{"compound": "intermetallic Sc2ZrPd", "space_group": "P4/mmm", "method": "MS0", "volume [Å³ per atom]": 20.9}
{"compound": "AuSi4Sb2", "space_group": "C2/m", "system": "ε_biax = -1% in the (001) plane", "method": "PET-OMAD-S (machine-learned potential)", "volume [Å³ per atom]": 20.8}
{"compound": "magnesium scandium platinum silicide (MgScPt4Si2)", "space_group": "Amm2", "method": "r2SCAN", "volume [Å³ per atom]": 15.7}
{"compound": "rhodium germanide (Rh8Ge)", "space_group": "I4/mmm", "system": "ε_biax = +1.5% in the (110) plane", "method": "CHGNet 0.3.0 (machine-learned potential)", "volume [Å³ per atom]": 14.4}
{"compound": "Pd2GeO6", "space_group": "C2/m", "method": "rev-vdW-DF2", "volume [Å³ per atom]": 11.5}
{"compound": "GaScB2N4", "space_group": "I-4m2", "method": "LDA", "remark": "doubtful: it relaxed to a cell whose proportions differ from the given one's by over 8%", "volume [Å³ per atom]": 8.9}
{"compound": "NiAs-type MgTe", "space_group": "P6_3/mmc", "system": "[1-100] axis strained uniaxially by +0.5%", "measured": "unstrained MgTe (P63mc): volume 32.42 Å³/atom (diffraction)", "method": "LDA", "volume [Å³ per atom]": 25.6}
{"compound": "intermetallic Zr2HgGa", "space_group": "P4/mmm", "method": "TM", "volume [Å³ per atom]": 19.5}
{"compound": "intermetallic IrPt", "space_group": "I4_1/amd", "method": "PET-OMat-S (machine-learned potential)", "volume [Å³ per atom]": 15.0}
{"compound": "CeIr3", "space_group": "R-3m", "measured": "volume 17.65 Å³/atom (diffraction)", "method": "PBEsol", "volume [Å³ per atom]": 17.5}
{"compound": "cubic perovskite SrNbO3", "space_group": "Pm-3m", "measured": "SrNbO3 (Pnma): volume 13.07 Å³/atom (diffraction)", "method": "PBEsol", "volume [Å³ per atom]": 13.0}
{"compound": "intermetallic MoW7", "space_group": "P4/mmm", "method": "EAM (force field)", "volume [Å³ per atom]": 15.9}
{"compound": "intermetallic TaIr", "space_group": "Pnma", "measured": "TaIr (Pmma): volume 15.47 Å³/atom (diffraction)", "method": "HSE06", "remark": "doubtful: it relaxed to a cell whose proportions differ from the given one's by over 8%", "volume [Å³ per atom]": 16.5}
{"compound": "intermetallic Fe4Co3Ni", "space_group": "I4/mmm", "method": "PBEsol", "volume [Å³ per atom]": 11.0}
{"compound": "C8H28F10N4O2Ti2", "space_group": "P2_1/c", "measured": "volume 8.26 Å³/atom (293 K, diffraction)", "method": "MACE-MPA-0 (machine-learned potential)", "remark": "not the ground state; doubtful: it relaxed to a cell whose proportions differ from the given one's by over 8%", "volume [Å³ per atom]": 10.6}
{"compound": "GeSe2", "space_group": "Fdd2", "system": "-1.2% biaxial strain in the (100) plane", "method": "PBEsol", "volume [Å³ per atom]": 28.2}
{"compound": "Li3Sn", "space_group": "Fm-3m", "method": "LDA", "volume [Å³ per atom]": 16.5}
{"compound": "In4GaAs3Bi2", "space_group": "Imm2", "method": "MACE-MPA-0 (machine-learned potential)", "volume [Å³ per atom]": 25.9}
{"compound": "intermetallic TaPd6Zn", "space_group": "P4/mmm", "system": "pressure: 9 GPa", "method": "r2SCAN+SOC", "volume [Å³ per atom]": 14.3}
{"compound": "potassium barium iridium oxide (K2BaIrO5)", "space_group": "Immm", "system": "pressure: 4 GPa", "method": "PBEsol", "volume [Å³ per atom]": 14.9}
{"compound": "NaNbTe2", "space_group": "P-6m2", "method": "LAK", "volume [Å³ per atom]": 26.7}
{"compound": "rubidium potassium silver antimonide (Rb2KAg3Sb2)", "space_group": "R-3m", "method": "r2SCAN", "volume [Å³ per atom]": 33.4}
{"compound": "Ba2ZrGeO6", "space_group": "P4/mmm", "system": "ordered P4/mmm structure with 67% unlike-atom pairs", "method": "rigid-ion Morse (force field)", "volume [Å³ per atom]": 13.3}
{"compound": "HfZrTi2S4Se4", "space_group": "C2/m", "system": "pressure: 1 GPa", "method": "PET-MAD-S 1.6+D3(BJ) (machine-learned potential)", "volume [Å³ per atom]": 21.5}
{"compound": "lead tin zinc selenide (Pb5SnZnSe7)", "space_group": "R3m", "system": "[0001] axis strained uniaxially by +2%", "method": "PBEsol", "volume [Å³ per atom]": 26.7}
{"compound": "CoNiAgCu", "space_group": "Pmm2", "method": "MACE-MPA-0 (machine-learned potential)", "volume [Å³ per atom]": 13.1}
{"compound": "Nb2Sn3SSe9", "space_group": "P3m1", "system": "ε_biax = +1.5% in the (0001) plane", "method": "rev-vdW-DF2", "volume [Å³ per atom]": 24.5}
{"compound": "Ca6HfS8", "space_group": "Fm-3m", "system": "+3% uniaxial strain along [111]", "method": "MACE-MPA-0 (machine-learned potential)", "volume [Å³ per atom]": 24.8}
{"compound": "φ-AgIn2", "space_group": "I4/mcm", "system": "+1.5% uniaxial strain along [110]", "measured": "unstrained AgIn2 (I4/mcm): volume 22.17 Å³/atom (diffraction)", "method": "HSE06", "volume [Å³ per atom]": 22.7}
{"compound": "strontium lead sulfide (Sr2PbS3)", "space_group": "Immm", "method": "PBEsol", "volume [Å³ per atom]": 26.3}
{"compound": "Cr4SiN3", "space_group": "P63/mmc", "method": "r2SCAN", "remark": "not the ground state", "volume [Å³ per atom]": 10.0}
{"compound": "TlSe-type InTe", "system": "ε_biax = -0.8% in the (100) plane", "measured": "unstrained InTe (Fm-3m): volume 29.22 Å³/atom (diffraction)", "method": "HSE06", "volume [Å³ per atom]": 32.7}